Simulation summary

tetragonal barium scandium hafnium oxide (BaSc2HfO6) in #121 by GGA-PBEsol → density 6.593 g/cm³, mean distance to the nearest neighbour 2.126 Å, lattice constant a 5.580 Å, lattice constant c 8.117 Å, mean distance from the Sc site to its 6 nearest neighbours 2.091 Å
orthorhombic cesium potassium palladium bromide (CsKPdBr4) in #47 by r2SCAN+SOC → volume 38.5 Å³ per atom
monoclinic Ni4SiGe3 in #6 by optB88-vdW → density of states within about 0.2 eV of the Fermi level 0.291 states/eV per atom
monoclinic selenium (Se) in #12, external pressure of 2 GPa by DFT-LDA → mean Fermi velocity 5.671 10⁵ m/s
monoclinic KNaH2S2 in #6, biaxially strained by -1.5% in the (001) plane, cell otherwise fixed by GGA-PBE → energy relative to the unstrained cell 0.644 meV/atom, mean in-plane stress, positive in tension -0.336 GPa
IrSi2 in Fm-3m, +2.4% uniaxial strain along [001] by optB88-vdW → lowest optical phonon at the zone centre (negative if imaginary) 237.5 cm⁻¹
BaPbZr2O6 in Amm2 by GGA-PBEsol → volume 14.6 Å³ per atom
In2AlNAs2 in I-4m2 by GGA-PBE → theoretical band gap 0.00 eV
Fe2PtNi2 in Cm, +3% biaxial strain in the (001) plane, other dimensions held by GGA-PBEsol → density of states within about 0.2 eV of the Fermi level 0.983 states/eV per atom, spin polarisation near the Fermi level -63.55 %, largest spin moment on one atom 2.760 μB, mean in-plane stress, positive in tension 12.75 GPa
rhombohedral intermetallic AgAl in #166 by PBEsol+SOC → theoretical band gap 0.00 eV
indium monosulfide (InS), freestanding sheet, uniaxial strain εxx = +1.2%, x ∥ shortest lattice vector by r2SCAN meta-GGA (remark: doubtful) → hole mass (harmonic mean over directions) 3.772 m_e
monoclinic calcium scandium vanadium oxide (Ca2ScVO6) in #14 by CHGNet 0.3.0 (machine-learned potential) → shear modulus (Hill average) 58.03 GPa, Young's modulus (Hill average) 152.6 GPa, Poisson's ratio (Hill average) 0.315, longitudinal speed of sound in a polycrystal 7.534 km/s, transverse speed of sound in a polycrystal 3.913 km/s, elastic Debye temperature 570.8 K
monoclinic Pt2GeSi in #11 by GGA-PBEsol (remark: doubtful: it includes the strain energy of another functional's geometry) → formation energy -0.61 eV per atom
trigonal WCrS2Se2 in #156 by DFT-LDA (remark: doubtful: it includes the strain energy of another functional's geometry) → formation energy -0.73 eV per atom
orthorhombic intermetallic Ba3FeHg10 in #25 by GGA-PBE → net magnetic moment 0.14 μB per atom
orthorhombic cadmium mercury magnesium selenide (CdHgMg2Se4) in #25, applied [010]–[100] shear of +3% by GGA-PBE (remark: without LO-TO splitting) → highest zone-center phonon frequency 269 cm⁻¹
orthorhombic tin molybdenum oxide (SnMoO5) in #38, external pressure of 10 GPa by GGA-PBE (remark: doubtful) → density of states within about 0.2 eV of the Fermi level 0.136 states/eV per atom
rhombohedral CdZn3S3Se in #160 by GGA-PBEsol (remark: without LO-TO splitting) → highest zone-center phonon frequency 307 cm⁻¹
alpha′-NaV2O5, orthorhombic Pmmn starting cell by r2SCAN+rVV10 → largest spin moment on one atom 0.579 μB
tetragonal palladium sulfide (PdS) in #131 by r2SCAN meta-GGA → volume 18.9 Å³ per atom [expt.: PdS (P42/m): volume 17.07 Å³/atom (diffraction)]
monoclinic magnesium manganese selenide (MgMnSe2) in #8 by GGA-PBE → formation energy -0.83 eV per atom
rhombohedral Zr5C2As3 in #166 by GGA-PBEsol → density of states within about 0.2 eV of the Fermi level 0.335 states/eV per atom
Hf2ZrTi2N5 in R-3m, -0.75% uniaxial strain along [0001] by GGA-PBE → lattice constant a 3.159 Å, lattice constant c 37.97 Å, density 9.319 g/cm³, mean distance to the nearest neighbour 2.202 Å, shortest distance from N to its first shell of neighbours 2.170 Å, longest distance from N to its first shell of neighbours 2.262 Å
orthorhombic cesium barium bromide (CsBaBr3) in #62 by MACE-MPA-0 (machine-learned potential) (remark: without LO-TO splitting) → highest zone-center phonon frequency 152 cm⁻¹
trigonal gallium aluminum antimonide (GaAlSb2) in #156 by SCAN → volume 29.0 Å³ per atom
orthorhombic intermetallic Co3Pd in #44, FM by LAK → net magnetic moment 1.50 μB per atom
monoclinic GeSiO4 in #12 by GGA-PBEsol → theoretical smallest direct gap 4.324 eV
GaBAs2 in R3m by GGA-PBE → lattice constant a 3.736 Å, lattice constant c 18.66 Å, density 5.087 g/cm³, mean distance to the nearest neighbour 2.199 Å, shortest distance from B to its first shell of neighbours 2.079 Å, longest distance from B to its first shell of neighbours 2.252 Å
tetragonal TiNb3CN3 in #123, biaxial ε∥ = -1%, (001) plane by r2SCAN meta-GGA → strain normal to the (001) plane 0.564 %
trigonal GeSi3 in #156, +1.6% strain along [0001], no Poisson relaxation by GW (G0W0@PBE) → theoretical band gap 0.90 eV
Sn3GeSi2N8 in Pm, +1.5% biaxial strain in the (100) plane by GGA-PBE (remark: doubtful) → hole mass (harmonic mean over directions) 2.195 m_e
rhombohedral dihafnium silicide (Hf2Si) in #166 by GGA-PBE → density of states within about 0.2 eV of the Fermi level 0.414 states/eV per atom, mean Fermi velocity 3.109 10⁵ m/s, shear modulus (Hill average) 36.50 GPa, Young's modulus (Hill average) 98.33 GPa, elastic constant C11 127.0 GPa, elastic constant C12 94.52 GPa